Simulation summary

formula	space group	system	theory	remark	result	observed
B2 FeCo	Pm-3m	face: (1 1 0)	the study of a magnetic slab (r²SCAN+rVV10)	-	surface enhancement of the magnetic moment of the most magnetic element 0.05 μ_B	-
Cd3ZnSe4	P-43m	-	AMSET without the carriers' screening of phonons (r²SCAN's bands fitted to HSE06's, with spin-orbit coupling)	-	μ_h (AMSET, 900 K) 7 cm2/V·s; AMSET power factor S²σ at optimal hole doping at 900 K 14.2 μW/(cm K²); Seebeck coefficient calculated with AMSET at 900 K and a hole concentration of 10¹⁹ cm⁻³ 489 μV K⁻¹; figure of merit zT at 900 K and optimal hole doping, using an assumed value of κ_l 0.70; hole drift mobility along the second-best axis at T = 900 K from AMSET 7 cm2/V·s; polar optical phonon scattering rate of holes in the pure crystal at 900 K 279.8 per ps	-
C49 zirconium disilicide (061)	-	-	r2SCAN	-	specific surface energy 1.51 J/m2	-
antiperovskite Sr3SnO	Pm-3m	(110) surface	r2SCAN	-	specific surface energy 0.73 J/m2	-
Ag2O11Ta4	R-3c	gap: own, wavelength: 589, thickness: 500	r²SCAN with independent particles and r²SCANh's gap	-	spread in the absorption edge across light polarizations 0.07 eV; α at λ = 589 nm 0.00 per μm; photovoltaic efficiency limit for an absorber thickness of 500 nm 0.0 %; ε_∞ (IPA) 5.03; Abbe number V_d 23.1	-
GeS3Sc6	P21/m	-	r2SCAN	-	average volume per atom 19.8 Å3/atom	-
Cl5Cs3Na2	Immm	-	HSE06	-	computed energy band gap 6.04 eV	-
K2MgTe2	Ibam	(110) surface	r²SCAN+rVV10	-	specific surface energy 0.30 J/m2	-
chalcopyrite CaGeN2	-	-	r²SCAN with the gap of HSE06, with independent particles	-	largest principal static electronic refractive index n(0) 2.24; E_0 (Wemple-DiDomenico model) 8.2 eV	-
InPtTb (11-21)	P-62m	-	r2SCAN	-	specific surface energy 1.17 J/m2	-
AgAlTe2	I-42d	-	an optimally tuned hybrid (PBE-based)	-	tuned short-range Hartree–Fock exchange fraction 34.8 %; quadratic spread of the Wannier function used to tune the functional 3.12 Å²	-
W7Zr	Im-3m	-	Ziman's formula (on r²SCAN's electron-phonon coupling, with PBEsol's spin-orbit correction)	-	relative increase in electron-phonon resistivity with temperature at room temperature in r²SCAN (spin-orbit correction included, if any) 0.369 % per K	-
Ni4PtU	F-43m	-	r2SCAN	-	bulk elastic modulus 202 GPa	-
Cu2BeGeS4	I-4	temperature: 600, bands: hse06, carriers: holes, doping: 19	AMSET without the carriers' screening of phonons (r²SCAN's bands fitted to HSE06's, with spin-orbit coupling)	-	μ_h (AMSET, 600 K) 26 cm2/V·s; hole drift mobility along the second-best axis at T = 600 K from AMSET 24 cm2/V·s; ratio of POP to total scattering rate for holes in the pristine crystal at T = 600 K 97 %; polar optical phonon scattering rate of holes in the pure crystal at 600 K 71.4 per ps; AMSET carrier mobility at a p-type doping level of 10¹⁹ cm⁻³ and T = 600 K 17 cm2/V·s; σ (p = 10¹⁹ cm⁻³, 600 K, AMSET) 27 S/cm	-
Sc4CSb2	I4/mmm	wavelength: 633, thickness: 10	PBEsol	-	yellowness (b*) -5; chroma in the L*a*b* color space 6; fraction of incident solar radiation absorbed by a flat surface 55 %; light transmittance τ_v of a layer of thickness 10 nm under daylight illumination 35 %; width of the hyperbolic energy window 0.00 eV; absolute reflectance anisotropy between polarizations at 633 nm 4 points	-
double perovskite barium nickel tungstate	-	-	r²SCAN+U	-	average volume per atom 13.2 Å3/atom	volume = 13.11 Å³/atom (diffraction)
baddeleyite-type tantalum oxynitride	-	-	HSE06	-	computed energy band gap 3.08 eV	band gap = 2.25 eV (powder, optical)
Na2P4Sr3	P21/c	-	phonons at Γ and the response to a field (r²SCAN+rVV10)	-	low-frequency dielectric constant used as input to AMSET 13.7; effective polar phonon energy 25 meV	-
Ga3Sc10Te3	P-62m	-	r²SCAN+rVV10	-	rigidity modulus 53 GPa; modulus of elasticity in tension 130 GPa	-
NiO6TeTi	P-31c	-	r²SCAN+U	-	average volume per atom 10.9 Å3/atom	-
B20 NiSi	P213	-	r2SCAN	-	magnetization M 0.00 μB/atom	-
FeMnO6Y2	P21/c	-	r2SCAN	-	bulk elastic modulus 185 GPa	-
N2ScTi2	Immm	-	linear response in r²SCAN	-	λ_ep 0.52	-
Sr2CuTeO6	I4/m	-	r²SCAN+U	without scattering by spins	κ_L along a at room temperature (BTE, r2SCAN+U) 3.10 W/(m·K); lattice thermal conductivity along the b axis at room temperature (BTE, r2SCAN+U) 3.10 W/(m·K); phonon thermal conductivity in the c direction at room temperature from the BTE with r2SCAN+U force constants 2.44 W/(m·K); lattice thermal conductivity along the most conductive direction at room temperature (BTE, r2SCAN+U) 3.10 W/(m·K); κ_l,avg (300 K, isotopically pure, BTE, r²SCAN+U) 2.89 W/(m·K)	-